First-principles data

- Zr2RuGe (space group #11): AM05 (remark: doubtful: it includes the strain energy of another functional's geometry) E_f -0.64 eV/atom
- HfTi4Mn (space group #12), -3.6% biaxial strain in the (001) plane: N12 electronic DOS in a window of about ±0.2 eV centered on the Fermi energy 1.024 states/eV per atom, ΔE vs. the undeformed cell 36.77 meV atom⁻¹, mean in-plane stress σ∥ (positive = tensile) -10.12 GPa
- monoclinic gallium sesquioxide, +3% biaxial strain in the (010) plane: DFT-PBEsol lowest zone-centre optic mode frequency (negative when imaginary) 103.3 cm-1, Tr(κL)/3 at 300 K 13.09 W m⁻¹ K⁻¹, mean phonon thermal conductivity κph at 300 K, excluding phonon-isotope scattering 13.20 W m⁻¹ K⁻¹ [measured: unstrained Ga2O3 (β, C2/m): thermal conductivity = 21 W/(m K)]
- WAu (space group #67), on the lattice of NbAu: DFT-r2SCAN (remark: without LO-TO splitting) highest Γ-point phonon frequency 153 cm-1
- HgBe3S2Se2 (space group #25): BLYP (remark: doubtful: it includes the strain energy of another functional's geometry) E_f -0.69 eV/atom
- MnFe2Al3 (space group P4/mmm), at 12 GPa: WC magnetic moment per atom 0.52 μB per atom
- AlGa5Te6 (space group Cm): r²SCAN+rVV10 (remark: doubtful: it includes the strain energy of another functional's geometry) E_f -0.42 eV/atom
- CoAl (cobalt monoaluminide) (space group #166): PET-OMAD-S (machine-learned potential) atomic volume 11.2 Å^3/atom
- GeSi8C (space group #160), at 4 GPa: DFT-HSE06 atomic volume 17.7 Å^3/atom
- KNaCaSn (space group F-43m): r²SCAN+D3(BJ) E_f -0.40 eV/atom
- Sc6InAgZn4 (space group I4/mmm): MACE-MPA-0 (machine-learned potential) E_f -0.37 eV/atom
- pyrite-type osmium diselenide: PET-OMAD-S (machine-learned potential) ν (Hill average) 0.244, longitudinal sound speed in the polycrystalline material 5.126 km/s, polycrystalline shear wave velocity 2.982 km/s, Debye temperature from elastic constants 380.0 K
- ordered Mg0.5Cd0.25Zn0.25O (space group #121), +2.4% biaxial strain in the (001) plane, other dimensions held: r²SCAN+D3(BJ) static dielectric constant 7.9
- ScInN2 (space group R-3m): optB86b-vdW lowest zone-centre optic mode frequency (negative when imaginary) 133.2 cm-1
- Cu2CdCl4 (space group P-42m), on the lattice of Cu2ZnCl4: DFT-HSE06 calculated smallest valence-to-conduction band gap at the same k-point 2.612 eV
- Ga2Al2Te3S3 (space group Cm): rVV10 calculated band gap 0.90 eV
- full-Heusler NbFe2Al (space group Fm-3m), +2% biaxial strain in the (110) plane: DFT-PBEsol ΔE vs. the undeformed cell 12.80 meV atom⁻¹, mean in-plane stress σ∥ (positive = tensile) 8.236 GPa
- VW3N4 (space group #38): DFT (LDA) (remark: doubtful: it includes the strain energy of another functional's geometry) E_f -0.84 eV/atom
- Ac2SeSBr2 (space group #115): r²SCAN+D3(BJ) atomic volume 32.4 Å^3/atom
- CsAsSTe (space group #160): DFT-PBEsol (remark: doubtful) hole conductivity effective mass (directional harmonic mean) 0.463 m_0
- Mn3Co5RuBi3 (space group #44): MACE-MPA-0 (machine-learned potential) K0 152 GPa
- ordered Hf0.5Ti0.5Te3 (space group #6): DFT-r2SCAN (remark: doubtful: it includes the strain energy of another functional's geometry) E_f -0.63 eV/atom
- FeCuC5N6O (space group #107), +2.4% biaxial strain in the (001) plane: PBEsol+U largest local magnetic moment (spin contribution) 0.765 Bohr magnetons
- CoNiGe4 (space group #166), at 2.5 GPa: DFT-PBEsol atomic volume 14.5 Å^3/atom
- scheelite-type ScVO4 (space group I41/a), +1% biaxial strain in the (110) plane: DFT-PBEsol lowest zone-centre optic mode frequency (negative when imaginary) 171.0 cm-1, average electronic part of the relative permittivity 6.125, long-wavelength refractive index n∞ averaged over polarisation directions 2.475
- L12 VPt3, -3% uniaxial strain along [001]: r²SCAN+SOC magnetic moment per atom 0.34 μB per atom [measured: unstrained VPt3 (Pm-3m): saturation moment per atom = 0.025 μB (4.2 K, high-field magnetization to 150 kOe)]
- NaPS2 (space group C2/c): DFT-r2SCAN (remark: without LO-TO splitting) highest Γ-point phonon frequency 478 cm-1
- Mo (molybdenum), +0.8% biaxial strain in the (110) plane: PET-OMAD-S (machine-learned potential) atomic volume 15.4 Å^3/atom [measured: unstrained Mo (Im-3m): volume = 15.57 Å³/atom (diffraction)]
- BaMgB2O5 (space group C2), +1% biaxial strain in the (100) plane: DFT-PBEsol ΔE vs. the undeformed cell 0.834 meV atom⁻¹, mean in-plane stress σ∥ (positive = tensile) 1.023 GPa
- Na3VS2Se2 (space group Fmm2): DFT-r2SCAN E_f -1.17 eV/atom
- L12 Fe3Pt (space group #221), -3% biaxial strain in the (111) plane: DFT-r2SCAN magnetic moment per atom 2.30 μB per atom [measured: unstrained Fe3Pt (Cu3Au (L1_2) type, ordered, Pm-3m): saturation moment per atom = 2.2 μB (extrapolated to 0 K, magnetization)]
- Ga5AlSb5As (space group P3m1): PET-MAD-S 1.6 (machine-learned potential) K0 53 GPa